Computed values

crystal	space group	system	method	remark	result	experiment
Pt₄AgCu₅	Pmmm, orthorhombic	-	BLYP	-	D(E) averaged from about 0.4 eV below to about 0.4 eV above EF 0.776 states/eV per atom	-
RbCsMgBrCl₃	I4mm, tetragonal	-	PBEsol	-	mean electronic dielectric constant ε∞ 2.813; long-wavelength refractive index n∞ averaged over polarisation directions 1.677; birefringence Δn (ne − no) -0.007	-
Ca2AgPt3	R-3m	-	HISS	-	D(E) averaged from about 0.2 eV below to about 0.2 eV above EF 0.395 states/eV per atom	-
monoclinic GaTe	C2/m, monoclinic	-	rVV10	without LO-TO splitting	highest Γ-point phonon frequency 261 1/cm	highest zone-centre phonon = 284 cm⁻¹ (Raman scattering)
Sr₄Cu₂N	I4/mmm, tetragonal	-	PBEsol	-	C33 50.37 GPa; C44 13.22 GPa; Poisson's ratio (Voigt–Reuss–Hill average) 0.289; polycrystalline P-wave velocity 3.690 km/s; polycrystalline transverse sound velocity 2.010 km/s; ΘD (elastic) 219.1 K	-
MgTl₂S₄	R3̄m, rhombohedral	on the lattice of MgTl2Se4	HSE06+D3(BJ)	-	computed band gap 1.17 eV	-
La₂Ir	Pnnm, orthorhombic	-	HSE06	doubtful	D(E) averaged from about 0.4 eV below to about 0.4 eV above EF 0.656 states/eV per atom	-
SnGeSiO6	P312	-	MACE-MPA-0+D3(BJ) (machine-learned potential)	-	lowest zone-centre optic mode frequency (negative when imaginary) 198.1 1/cm	-
Ag4Al	Immm	at 5 GPa	EAM (force field)	without LO-TO splitting	highest Γ-point phonon frequency 263 1/cm	-
ordered Sn₀.₄Ge₀.₆S₀.₄Te₀.₆	Cm, monoclinic	-	r2SCAN	-	E_form -0.16 eV atom⁻¹	-
MgRh₂In	Fm3̄m, cubic	-	HSEsol	-	D(E) averaged from about 0.2 eV below to about 0.2 eV above EF 0.253 states/eV per atom; Fermi velocity averaged over the Fermi surface 9.089 10⁵ m/s	-
NbPt₂Zn₃	P4/mmm, tetragonal	-	r2SCAN	-	D(E) averaged from about 0.2 eV below to about 0.2 eV above EF 0.296 states/eV per atom; intraband plasma frequency ωp (isotropic average) 4.849 eV; free-carrier plasma energy in the ab plane 5.022 eV; intraband plasma energy for polarisation parallel to the c axis 4.484 eV; directionally averaged resistivity–mean free path product 16.34 10⁻¹⁶ Ω m²; ab-plane ρ × λ 14.92 10⁻¹⁶ Ω m²	-
AlGaB₂Sb₃As	Pm, monoclinic	-	SevenNet-l3i5 (machine-learned potential)	-	polycrystalline P-wave velocity 4.275 km/s; polycrystalline transverse sound velocity 2.243 km/s; ΘD (elastic) 264.6 K	-
Ag₃PS₄	Pmn2₁, orthorhombic	+1% biaxial strain in the (001) plane	HSE06	without LO-TO splitting	highest Γ-point phonon frequency 546 1/cm	-
Co₂RuSi₂	I4/mmm, tetragonal	+1% biaxial strain in the (001) plane	r2SCAN	-	volume per atom 12.2 Å^3/atom	-
ordered PbSe₀.₅Te₀.₅	Pmm2, orthorhombic	-	HSE06	-	largest Pb–ligand distance in the first coordination shell 3.462 Å	-